Simulation summary

## Pb$_{2}$TeO$_{5}$ in C2/c
r²SCAN results
bulk modulus B: 80 GPa

## BiFeO$_{3}$ (bismuth iron oxide) in Pcca
HSE06 results
largest local moment: 3.78 μ_B
magnetisation μ$_{0M}$: 0.00 T
magnetic energy difference ΔE = E$_{other}$ − E$_{FM}$ (lowest-energy other order): -173 meV per magnetic atom
experimental value: BiFeO3 (rhombohedral, R3c): saturation magnetisation = 0.00616 T (film, weak ferromagnetism, from M-H loop); BiFeO3 (R3c): ordered moment = 3.9 μB (for Fe, give or take 0.2, including the spin that spreads onto neighbouring oxygen, at 5 K, by inelastic neutron scattering, on a single crystal)

## LiMnFe$_{2}$O$_{4}$ in P$\bar{1}$
r²SCAN+U results
D$_{calc}$: 4.94 g cm⁻³
decomposition energy ΔE$_{d}$ (compound minus competing phases): 36 meV atom⁻¹

## CaBe2P2 in P-3m1
r²SCAN results
shear modulus μ: 65.6 GPa
elastic modulus: 157 GPa

## LuNi$_{2}$H$_{6}$ in Fm$\bar{3}$m
r²SCAN results
formation energy per atom: -0.37 eV atom⁻¹

## Ir4Se3Br6 in P1
r²SCAN+D4 results
formation energy per atom: -0.33 eV atom⁻¹

## NaAlS$_{2}$ in Pna2$_{1}$
r²SCAN+rVV10 results
D$_{calc}$: 2.13 g cm⁻³
decomposition energy ΔE$_{d}$ (compound minus competing phases): 9 meV atom⁻¹
cohesive energy (E$_{coh}$): 4.16 eV atom⁻¹

## EuCu$_{4}$P$_{3}$ in P4/mmm
r²SCAN results
formation energy per atom: -0.51 eV atom⁻¹

## NiAs-type nickel monotelluride
r²SCAN results
D$_{calc}$: 8.36 g cm⁻³
decomposition energy ΔE$_{d}$ (compound minus competing phases): 46 meV atom⁻¹
cohesive energy (E$_{coh}$): 3.61 eV atom⁻¹
electronic DOS g(E$_{F}$): 0.62 per eV per atom
experimental value: density = 8.5 g/cm³ (NiAs type, X-ray density, X-ray powder diffraction), cohesive energy = 660 kJ/mol (heats of formation)

## RbNaCu$_{2}$O$_{4}$ in P2$_{1}$/m
r²SCAN+rVV10 results
shear modulus μ: 19 GPa
elastic modulus: 51 GPa

## NdCuSi in P6$_{3}$/mmc
PBE results
formation energy per atom: -0.62 eV atom⁻¹

## Ba2HgBi6 in Fm-3m
r²SCAN+rVV10 results
magnetic moment: 0.00 μ_B/atom

## NpSe$_{3}$ in Pm$\bar{3}$n
r²SCAN+rVV10 results
remark: the magnetic order is undecided
largest local moment: 3.11 μ_B
magnetisation μ$_{0M}$: 0.42 T
abs(P(E$_{F}$)): 38 %
magnetic energy difference ΔE = E$_{other}$ − E$_{FM}$ (lowest-energy other order): 2 meV per magnetic atom

## BaFe2O4 in P31m
r²SCAN+U results
magnetic moment: 0.00 μ_B/atom

## K$_{2}$NiO$_{2}$ in Immm
PBE results
D$_{calc}$: 3.66 g cm⁻³
decomposition energy ΔE$_{d}$ (compound minus competing phases): 92 meV atom⁻¹
cohesive energy (E$_{coh}$): 3.63 eV atom⁻¹

## alpha-PtO2 in P-3m1
HSE06+D3 results
magnetic moment: 0.00 μ_B/atom

## NaRhO$_{2}$ in Fd$\bar{3}$m, gap: G0W0, wavelength: 589, thickness: 500
r²SCAN with independent particles and G0W0's gap results
electronic contribution to the relative permittivity at the independent-particle level: 5.48

## Tl3Fe2Mo2O13 in Cm
r²SCAN+U results
volume: 13.5 Å³/atom

## WCl6 in Cm
r²SCAN+D4 results
D$_{calc}$: 3.56 g cm⁻³
decomposition energy ΔE$_{d}$ (compound minus competing phases): 124 meV atom⁻¹
experimental value: WCl6 (hexagonal): density = 3.52 g/cm³ (given as specific gravity)

## LaCo$_{4}$B$_{4}$ in P4$_{2}$/n, spin polarization neglected
r²SCAN results
D$_{calc}$: 7.33 g cm⁻³
cohesive energy (E$_{coh}$): 5.65 eV atom⁻¹
electronic DOS g(E$_{F}$): 0.388 per eV per atom

## K$_{2}$Ca$_{3}$O$_{4}$ in R$\bar{3}$m
r²SCAN+rVV10 results
volume: 18.7 Å³/atom

## CsBiTe$_{4}$ in P4/nbm
r²SCAN+rVV10 results
remark: the crystal is unstable
energy liberated on incorporation of O$_{2}$: 4.03 eV per molecule

## Fe$_{2}$V$_{3}$O$_{8}$ in Cm
r²SCAN+U results
magnetic moment: 0.00 μ_B/atom

## Zr3Os3SiB2 in P-62m
r²SCAN results
formation energy per atom: -0.71 eV atom⁻¹

## LiMnF$_{4}$ in P2$_{1}$/c
r²SCAN+U results
D$_{calc}$: 3.50 g cm⁻³
decomposition energy ΔE$_{d}$ (compound minus competing phases): -17 meV atom⁻¹

## (SBr$_{3}$)(SO$_{3}$Br) in P$\bar{1}$
r²SCAN+D4 results
D$_{calc}$: 3.02 g cm⁻³
decomposition energy ΔE$_{d}$ (compound minus competing phases): 35 meV atom⁻¹

## IrB in P63/mmc, no spin
r²SCAN results
D$_{calc}$: 15.55 g cm⁻³
cohesive energy (E$_{coh}$): 6.77 eV atom⁻¹
electronic DOS g(E$_{F}$): 0.323 per eV per atom

## Mg$_{4}$SiP$_{4}$ in P$\bar{4}$3m
HSE06 results
calculated band gap: 0.09 eV

## Sr$_{2}$Hg$_{2}$FeO$_{5}$ in R$\bar{3}$m
r²SCAN+U results
magnetic moment: 0.00 μ_B/atom

## Nd$_{2}$AlO$_{3}$N in I4mm
PBE results
formation energy per atom: -2.69 eV atom⁻¹

## CuAu-ordered In$_{0.5}$Ga$_{0.5}$Sb
r²SCAN results
volume: 32.0 Å³/atom

## ReIrSi$_{2}$ in P2$_{1}$
r²SCAN+rVV10 results
bulk modulus B: 214 GPa